Computed values

Within PBEsol+D3, wurtzite AlN (P63mc) (+2% biaxial strain in the (0001) plane, other dimensions held) is found to have an effective mass of electrons of 0.29 m₀.
zinc-blende ZnS (F-43m) (-1.5% uniaxial strain along [001]) was studied in PBEsol, where its effective mass of electrons equals 0.17 m₀. In the lab, unstrained ZnS (F-43m) shows an electron mass of 0.2 m_e (infrared cyclotron resonance in pulsed fields).
AlSb (P = 8 GPa) was studied in HSEsol, where its calculated minimum direct band gap equals 3.344 eV. In experiments on AlSb (F-43m), the smallest direct gap is 2.22 eV (single crystal, 300 K, p-type, electroreflectance).
Within LDA, ScAl2N3 (I-4m2) (remark: doubtful) is found to have a hole effective mass (harmonic mean over directions) of 1.718 m₀.